Cr1 F1 O1 in P2₁/c, No. 14; r2SCAN+U; largest spin moment within a sphere 2.34 μB; best other order less best altermagnet -8.3 meV per magnetic atom
Bi2ZnCrO6 in Cm; r2SCAN+U; largest spin moment within a sphere 1.60 μB
V7(PO4)6 in P-1; r2SCAN+U; largest spin moment within a sphere 2.23 μB
intermetallic Ca₃Co₂Ga₉ in Immm, No. 71; DFT (r2SCAN); largest spin moment within a sphere 1.44 μB
Ba4 Cu5 Fe1 O14 Y2 in Cmmm, No. 65; r2SCAN+U; largest spin moment within a sphere 2.67 μB
ScCoGe (scandium cobalt germanide) in P4/nmm, No. 129; DFT (r2SCAN); largest spin moment within a sphere 0.98 μB
intermetallic YFeAl₄ in P2₁/m, No. 11; DFT (r2SCAN); largest spin moment within a sphere 1.86 μB
Bi3 Br4 Gd1 O4 in P4mm, No. 99; r2SCAN+rVV10; largest spin moment within a sphere 6.86 μB
Na2AcPuO6 in P21/c; r2SCAN+U; largest spin moment within a sphere 1.26 μB; best other order less best altermagnet -1.7 meV per magnetic atom
intermetallic Y₄Al in I4/m, No. 87; DFT (r2SCAN); largest spin moment within a sphere 0.13 μB
intermetallic V₂Co in P4₂/mnm, No. 136; DFT (r2SCAN); largest spin moment within a sphere 0.88 μB; mean spin splitting in the top 1 eV of filled states 0.021 eV; mean spin splitting in the bottom 1 eV of empty states 0.019 eV; best other order less best altermagnet 1.9 meV per magnetic atom
NaPdF4 in P21/c; DFT (r2SCAN); largest spin moment within a sphere 0.54 μB; mean spin splitting in the top 1 eV of filled states 0.020 eV; mean spin splitting in the bottom 1 eV of empty states 0.18 eV; best other order less best altermagnet 0.0 meV per magnetic atom
Y₂FeGe₂ (yttrium iron germanide) in C2/m, No. 12; DFT (r2SCAN); largest spin moment within a sphere 2.61 μB
CaMo2O(PO4)2 in Pnma; r2SCAN+U; largest spin moment within a sphere 1.72 μB; mean spin splitting in the top 1 eV of filled states 0.004 eV; mean spin splitting in the bottom 1 eV of empty states 0.004 eV; best other order less best altermagnet 0.3 meV per magnetic atom
Co1 Cu2 In2 Pd1 Zr2 in P4̄m2, No. 115; DFT (r2SCAN); largest spin moment within a sphere 1.66 μB
FeSO4·2H2O in Pccn; r2SCAN+U; largest spin moment within a sphere 3.49 μB; mean spin splitting in the top 1 eV of filled states 0.002 eV; mean spin splitting in the bottom 1 eV of empty states 0.003 eV; best other order less best altermagnet 0.1 meV per magnetic atom
intermetallic HfCo₆Ga₅ in Cmmm, No. 65; DFT (r2SCAN); largest spin moment within a sphere 0.91 μB
intermetallic CoRhAl₂ in P4/mmm, No. 123; DFT (r2SCAN); largest spin moment within a sphere 0.63 μB
CuCoF₇ (copper cobalt fluoride) in Imma, No. 74; r2SCAN+U; largest spin moment within a sphere 2.29 μB; mean spin splitting in the top 1 eV of filled states 0.033 eV; mean spin splitting in the bottom 1 eV of empty states 0.061 eV; best other order less best altermagnet 1.6 meV per magnetic atom
Tl2CmP2S7 in C2/m; r2SCAN+rVV10; largest spin moment within a sphere 6.73 μB
CsK₂CoO₂ (cesium potassium cobalt oxide) in I4/mmm, No. 139; DFT (r2SCAN); largest spin moment within a sphere 1.68 μB
TiO (titanium monoxide) in Pmm2, No. 25; r2SCAN+U; largest spin moment within a sphere 0.60 μB
RbYbS₂ (rubidium ytterbium sulfide) in R3̄m, No. 166; r2SCAN+rVV10; largest spin moment within a sphere 0.77 μB
Ge1 Pa1 Se3 in Pmc2₁, No. 26; r2SCAN+rVV10; largest spin moment within a sphere 0.71 μB; best other order less best altermagnet -0.8 meV per magnetic atom
EuZn2Sn2 in P4/nmm; DFT (r2SCAN); largest spin moment within a sphere 6.92 μB
Cl2 Na1 O2 U1 in Amm2, No. 38; r2SCAN+U; largest spin moment within a sphere 0.91 μB
HfMnSb (hafnium manganese antimonide) in Pnma, No. 62; DFT (r2SCAN); largest spin moment within a sphere 3.37 μB; mean spin splitting in the top 1 eV of filled states 0.058 eV; mean spin splitting in the bottom 1 eV of empty states 0.080 eV; largest spin polarisation of a current 8 %; best other order less best altermagnet 24 meV per magnetic atom
intermetallic RhCu₂ in P3̄m1, No. 164; DFT (r2SCAN); largest spin moment within a sphere 0.29 μB
Bi3MnS6 in P21/m; DFT (r2SCAN); largest spin moment within a sphere 3.65 μB
Fr₂NaPbF₆ (francium sodium lead fluoride) in Fm3̄m, No. 225; DFT (r2SCAN); largest spin moment within a sphere 0.17 μB
SrRuO₃ (SRO) in P6₃/mmc, No. 194; DFT (r2SCAN); largest spin moment within a sphere 0.78 μB; mean spin splitting in the top 1 eV of filled states 0.018 eV; mean spin splitting in the bottom 1 eV of empty states 0.003 eV; largest spin polarisation of a current 0.0 %; best other order less best altermagnet 28 meV per magnetic atom [experiment: SrRuO3 (Pnma): ordered moment 1.4 μB (for Ru, neutron powder diffraction)]
trirutile Ta₂VO₆; r2SCAN+U; largest spin moment within a sphere 2.15 μB; best other order less best altermagnet -6.8 meV per magnetic atom